{"formula": "CuBiSCl2", "sg": "#63", "xc": "LDA", "calculated maximum bandgap in the neighbourhood of the Fermi energy [eV]": 0.570, "calculated HOMO-LUMO gap [eV]": 0.570, "lab value": "band gap 1.44 eV (polycrystal, optical transmission)"}
{"formula": "InGaSSe", "sg": "R3m", "xc": "LDA", "CBM effective mass [m₀]": 0.11}
{"formula": "ordered Si1.5Ge0.5C", "sg": "#5", "xc": "PBEsol", "DOS within ~0.4 eV of E_F [states/eV per atom]": 0.205, "mixing enthalpy with respect to Imm2 SiGe and Imm2 SiC [meV per atom]": 68.54}
{"formula": "Mo3ReS5Te2Se", "sg": "#6", "xc": "rev-vdW-DF2", "remark": "doubtful", "DOS within ~0.4 eV of E_F [states/eV per atom]": 0.321}
{"formula": "Sr2MgWO6", "sg": "I4/m", "case": "(100) surface, 11.3 Å film", "xc": "r2SCAN", "remark": "doubtful: it includes the strain energy of another functional's geometry", "surface formation energy [J m-2]": 1.50}
{"formula": "PtCoO2", "sg": "#166", "case": "neutral platinum antisite on the cobalt site, 28-atom supercell, elemental reference states", "xc": "PBEsol", "formation enthalpy [eV]": 3.67}
{"formula": "rutile HfO2", "xc": "LDA", "atomic volume [Å^3/atom]": 12.1, "lab value": "HfO2 (P21/c): volume 11.53 Å³/atom (diffraction)"}
{"formula": "Si2CGe", "sg": "R3m", "xc": "PBEsol", "atomic volume [Å^3/atom]": 14.7}